Calculated properties

In experiments on HgSO4 (Pmn21), the formation enthalpy is -1.222 eV/atom (powder, standard thermochemical table). When HgSO4 [Pmn2_1] is calculated with RPBE (remark: it relaxed far from the starting structure), the formation energy is -0.82 eV per atom. In the lab, ScF3 (Pm-3m) shows a formation enthalpy of -1629.2 kJ/mol (298 K). We ran LDA on cubic ScF3 and found that its formation energy is -4.17 eV per atom. When K4Nb2S11 [Pca2_1] is calculated with MS2, the formation energy is -1.00 eV per atom. We ran r2SCAN, corrected for spin-orbit coupling on ZrSnS3 [Pnma] and found that its formation energy is -1.28 eV per atom.